Computed values

- GaAlAs2 (space group Pmc2_1): PBEsol+D3(BJ) (remark: doubtful: it includes the strain energy of another functional's geometry) energy of formation -0.30 eV per atom
- BaSrF2Cl2 (space group Imma): PBE+D3 calculated widest gap near the Fermi level 5.805 eV, calculated gap between filled and empty levels 5.805 eV
- 2H graphite (C), atomically thin sheet, number of layers: 3: r2SCAN+rVV10 cleavage energy 0.41 J/m²
- CaCdO2 (space group P4/mmm), neutral O vacancy (next to 4 Ca and 2 Cd), 32 atoms/cell: HSE06@PBE calculated widest gap near the Fermi level 1.116 eV, calculated gap between filled and empty levels 1.116 eV [measured: undoped Cd0.5Ca0.5O (alloy, Fm-3m): optical gap 2.83 eV]